{"formula": "Y6Al2N", "sg": "Fm-3m", "xc": "PBEsol", "volume per atom [Å3/atom]": 24}
{"formula": "orthorhombic Sc4AsP2S", "sg": "Cmmm, orthorhombic", "xc": "r2SCAN", "volume per atom [Å3/atom]": 19}
{"formula": "monoclinic ordered AlAs0.6Sb0.4", "sg": "Cm, monoclinic", "xc": "r2SCAN", "volume per atom [Å3/atom]": 25}
{"formula": "Zr8Cu", "sg": "I4/mmm", "xc": "r2SCAN+D3(BJ)", "volume per atom [Å3/atom]": 21}
{"formula": "hexagonal InScS2", "sg": "P63/mmc, hexagonal", "xc": "PET-OMat-S (machine-learned potential)", "volume per atom [Å3/atom]": 23}
{"formula": "tetragonal Rh8Ti", "sg": "I4/mmm, tetragonal", "xc": "PET-OMAD-S (machine-learned potential)", "volume per atom [Å3/atom]": 14}
{"formula": "tetragonal Bi3PdZr2", "sg": "P-4m2, tetragonal", "xc": "PET-OMat-S (machine-learned potential)", "volume per atom [Å3/atom]": 25}
{"formula": "CrFePd5Pt", "sg": "Amm2", "xc": "PBEsol", "volume per atom [Å3/atom]": 14}
{"formula": "hexagonal Zn12ZrHfY2", "sg": "P-6m2, hexagonal", "xc": "PBEsol", "volume per atom [Å3/atom]": 17}
{"formula": "Pd3Au", "sg": "I4/mmm", "xc": "EAM (force field)", "volume per atom [Å3/atom]": 15}
{"formula": "MnCo3B2", "sg": "Fmm2", "xc": "r2SCAN", "volume per atom [Å3/atom]": 9}
{"formula": "orthorhombic BiIn2O2", "sg": "Fmmm, orthorhombic", "xc": "LDA", "volume per atom [Å3/atom]": 18}
{"formula": "orthorhombic ordered PbSe0.5Te0.5", "sg": "Pmmn, orthorhombic", "xc": "r2SCAN", "volume per atom [Å3/atom]": 32}
{"formula": "orthorhombic AuTa5", "sg": "Cmmm, orthorhombic", "xc": "PBEsol", "volume per atom [Å3/atom]": 17}
{"formula": "Zr4Ni4LiAg", "sg": "P4/m", "xc": "r2SCAN", "volume per atom [Å3/atom]": 17}
{"formula": "hexagonal Pt3Cr", "sg": "P63/mmc, hexagonal", "xc": "r2SCAN+rVV10", "volume per atom [Å3/atom]": 15, "observed": "Pt3Cr (Pm-3m): volume 14.52 Å³/atom (diffraction)"}